Calculated properties

When beta-SrSi2 (I41/amd) is calculated with vdW-DF-cx, the average DOS within approximately ±0.2 eV of the Fermi level is 0.278 states/eV per atom.
We ran PBEsol on delta′-NbN (P6_3/mmc, no. 194) (NiAs-type starting geometry) and found that its bulk modulus B0 is 332 GPa. Measurements on NbN (hexagonal epsilon-NbN, P63/mmc) find a bulk modulus of 360 GPa (powder, synchrotron XRD in diamond-anvil cell).
When RuZrMo4N6 (P3m1) is calculated with WC (remark: doubtful: it includes the strain energy of another functional's geometry), the heat of formation is -0.5 eV per atom.
We ran PET-OMAD-S (machine-learned potential) on CoVSi (Pnma, no. 62) (ε_biax = +1% in the (001) plane) and found that its cell volume per atom is 12 Å3/atom. In the lab, unstrained CoVSi (Pnma) shows a volume of 12.23 Å³/atom (293 K, diffraction).
We ran PBEsol on In3Au3N2Sb2 (P4mm, no. 99) (constrained to the Au3In3N2Bi2 lattice) and found that its average DOS within approximately ±0.2 eV of the Fermi level is 0.437 states/eV per atom.
When Ru4GeSi (P-6m2, no. 187) (at 6 GPa) is calculated with PBEsol (remark: doubtful), the total magnetic moment per atom is 0.0 μ_B/atom.
We ran PBEsol on MnBaSb2 (I4/mmm, no. 139) and found that its lattice parameter a is 4.387 Å, its cell length c is 23.91 Å, its ρ_calc is 6.290 g/cm3, its ⟨dNN⟩ is 2.998 Å, its minimum first-shell distance around Sb is 2.684 Å and its d_max from Sb to its first coordination shell is 3.102 Å. Experiment gives it a = 4.53, c = 24.34 Å (D023).
When ZnPbK2As2 (P-6m2, no. 187) is calculated with PBE+D3, the cell volume per atom is 32 Å3/atom.
When Y4AsO4Cl (P2/m, no. 10) (+1% axial strain in the [010] direction) is calculated with PW91, the calculated direct gap Eg,dir is 1.369 eV.
When ZrN (P6_3/mmc, no. 194) is calculated with PBEsol, the average DOS within approximately ±0.2 eV of the Fermi level is 0.343 states/eV per atom and the average vF is 5.702 10⁵ m/s.
When Zr3HfO8 (P-4m2, no. 115) (ε_biax = -1.5% in the (001) plane) is calculated with PBEsol, the strain perpendicular to the (001) plane is 0.697 %.
We ran PW91 on a freestanding sheet of SnZrSe4 and found that its workfunction is 6.1 eV.
We ran PBE+D3(BJ) on TaS2 (R-3m, no. 166) (ε_biax = -1% in the (0001) plane) and found that its cell volume per atom is 18 Å3/atom. As measured, unstrained TaS2 (Fmm2) has a volume of 35.06 Å³/atom (diffraction).
When ZrHf4N5 (R-3m, no. 166) (at 10 GPa) is calculated with r2SCAN, the average DOS within approximately ±0.2 eV of the Fermi level is 0.306 states/eV per atom.
We ran PBE on HfZr4N5 (R-3m) and found that its heat of formation is -1.8 eV per atom.
When GaInSb2 (P3m1, no. 156) (ε_biax = -1% in the (0001) plane) is calculated with CHGNet 0.3.0 (machine-learned potential), the lowest optical phonon frequency at Γ (imaginary shown as negative) is 22.57 1/cm.
When Fe2P-type Pt2Ge (P-62m, no. 189) (+2.25% axial strain in the [1-100] direction) is calculated with PBEsol, the cell volume per atom is 15 Å3/atom.
When pyrochlore Cd2Sb2O7 is calculated with SevenNet-l3i5 (machine-learned potential), the cell volume per atom is 13 Å3/atom.
When IrCo3Si8 (Cmmm, no. 65) (at 4 GPa) is calculated with PBE, the lattice parameter a is 7.614 Å, the length of lattice vector b is 10.94 Å, the cell length c is 3.804 Å, the ρ_calc is 6.224 g/cm3, the ⟨dNN⟩ is 2.309 Å and the Ir-site bond length averaged over the 8 nearest neighbours is 2.437 Å.
We ran PBEsol on InCsS2 (I4/mcm, no. 140) and found that its calculated direct gap Eg,dir is 2.124 eV.
We ran PBEsol on perovskite TaKO3 (under biaxial strain of +1.6% in the (001) plane, other dimensions fixed) (remark: without LO-TO splitting) and found that its highest phonon wavenumber at q = 0 (without LO–TO splitting) is 517 1/cm. Measurements on unstrained TaKO3 (Pm-3m) find a highest zone-centre phonon of 546 cm⁻¹ (single crystal, 300 K, hyper-Raman scattering).
We ran PBE on Nb3B4 (Immm) (-3% biaxial strain in the (001) plane, other dimensions held) and found that its ⟨dNN⟩ is 2.038 Å, its minimum first-shell distance around Nb is 2.341 Å and its d_max from Nb to its first coordination shell is 2.585 Å.
We ran r2SCAN on V6Fe4Cu2O17 (Cm, no. 8) and found that its total magnetic moment per atom is 0.8 μ_B/atom.
When MoHfN2 (P-6m2, no. 187) (ε_biax = -2% in the (0001) plane) is calculated with PET-MAD-S 1.6 (machine-learned potential) (remark: without LO-TO splitting), the highest phonon wavenumber at q = 0 (without LO–TO splitting) is 671 1/cm.
We ran HSE06@PBE on InGaP2 (Pmn21) (-2% uniaxial strain along [100]) and found that its calculated energy gap is 1.8 eV. In the lab, unstrained Ga0.5In0.5P (alloy, F-43m) shows a band gap of 1.9 eV (298 K, direct, random alloy (disordered Ga/In)).
When Zn2CdMgO4 (P3m1, no. 156) is calculated with SevenNet-l3i5 (machine-learned potential), the cell volume per atom is 13 Å3/atom.
We ran MACE-MPA-0+D3(BJ) (machine-learned potential) on ZrGeSi2O8 (P2/m, no. 10) and found that its modulus of rigidity (Hill average) is 144.8 GPa and its Hill-averaged Young's modulus is 363.8 GPa.
We ran PBEsol on Cr2VZr4N7 (C2/m, no. 12) and found that its cell volume per atom is 11 Å3/atom.
We ran PBEsol on Cu2MnBa (P4/mmm, no. 123) and found that its average DOS within approximately ±0.2 eV of the Fermi level is 0.668 states/eV per atom, its average vF is 4.457 10⁵ m/s, its degree of spin polarisation around EF is -33.05 % and its maximum site-projected spin moment is 3.725 Bohr magnetons.
When GaInAs2 (Cm, no. 8) (ordered, space group Cm, 44% unlike pairs) is calculated with r2SCAN, the cell volume per atom is 26 Å3/atom.
When h-BN (P63/mmc) (-1% biaxial strain in the (0001) plane) is calculated with rVV10 (remark: doubtful), the hole effective mass (harmonic mean over directions) is 0.949 m0.
We ran optB88-vdW on MoW2TaS8 (Pmm2, no. 25) and found that its cell volume per atom is 19 Å3/atom.